First-principles data

Cs6ZnSnS6 in Cm, #8 (+2.4% (100) biaxial strain, out-of-plane dimension fixed) was studied in DFT-PBEsol, where its calculated band gap equals 1.91 eV.
Within LAK, ordered W0.75Mo0.25Se2 in Pmm2, #25 is found to have a calculated band gap of 1.00 eV.
SrFePt in Imma, #74 (-2.4% uniaxial deformation along [100]) was studied in DFT-PBEsol, where its calculated band gap equals 0.00 eV.
TaMo3S5Te3 in Pm, #6 (-3.6% (001) biaxial strain, out-of-plane dimension fixed) was studied in PBE+D3(BJ), where its calculated band gap equals 0.00 eV.
Within RPBE, WHfO4 in Cmmm, #65 (at 8 GPa) is found to have a calculated band gap of 0.00 eV.
ordered In0.75Ga0.25Se0.75S0.25 in P3m1, #156 (at 4 GPa) was studied in PBE+D3(BJ), where its calculated band gap equals 0.59 eV.
CaCu5-type YCo5 was studied in DFT-r2SCAN, where its calculated band gap equals 0.00 eV.
ordered MgSn0.5Ge0.5O3 in R3, #146 was studied in HSE06@PBE, where its calculated band gap equals 3.82 eV.
An ultrathin sheet of CrGeTe3 was studied in HSEsol, where its calculated band gap equals 1.00 eV.
Within DFT-r2SCAN, LuYAl2O6 in P4/mmm, #123 is found to have a calculated band gap of 3.50 eV.
Ga2AlN3 in P3m1, #156 (+4.5% (0001) biaxial strain, out-of-plane dimension fixed) was studied in DFT-PBEsol, where its calculated band gap equals 1.61 eV. In experiments on Ga2AlN3 (alloy, P63mc), the band gap is 4.09 eV (film, photoluminescence peak).
Within revTPSS, InGaAlAs3 in P3m1, #156 ((0001) plane strained biaxially by -4.5%) (remark: doubtful: so small a gap may close between the k-points) is found to have a calculated band gap of 0.04 eV.
YTaO4 in P-4m2, #115 was studied in DFT-r2SCAN, where its calculated band gap equals 2.84 eV. When YTaO4 (phase not stated) is measured, the optical gap is 5.0 eV (luminescence excitation spectrum).
MoPdSi2 in P21, #4 was studied in DFT-PBE, where its calculated band gap equals 0.00 eV.
ordered Mg0.5Cd0.25Zn0.25S in I-42m, #121 ((001) plane strained biaxially by -1.2%) was studied in HSE06@PBE, where its calculated band gap equals 3.29 eV.
Within optB88-vdW, K2PtC2 in P-3m1, #164 is found to have a calculated band gap of 0.94 eV.
ordered Ga0.5Al0.5N in P3m1, #156 was studied in HSE06@PBE, where its calculated band gap equals 4.11 eV.
ordered Cd0.2Hg0.2Zn0.6S in R3m, #160 ((11-20) plane strained biaxially by -1.5%) was studied in DFT-PBEsol, where its calculated band gap equals 0.70 eV.
ordered Ge0.5Si0.5O2 in P63mc, #186 was studied in HSE06@PBE, where its calculated band gap equals 6.30 eV.
Within DFT (LDA), BeTeO4 in I-4, #82 is found to have a calculated band gap of 2.61 eV.
TiBiFe2O6 in R3, #146 (-2.4% uniaxial deformation along [0001]) was studied in DFT-PBEsol, where its calculated band gap equals 0.00 eV.
Within LDA+U, ordered LiTa0.5Nb0.5O3 in R-3, #148 is found to have a calculated band gap of 2.74 eV.
beta-Fe2PO5 in I41/amd, #141 was studied in SCAN, where its calculated band gap equals 0.00 eV.
Cd2TiSnO6 in R3, #146 ((0001) plane strained biaxially by +2%) was studied in DFT-HSE06, where its calculated band gap equals 3.56 eV.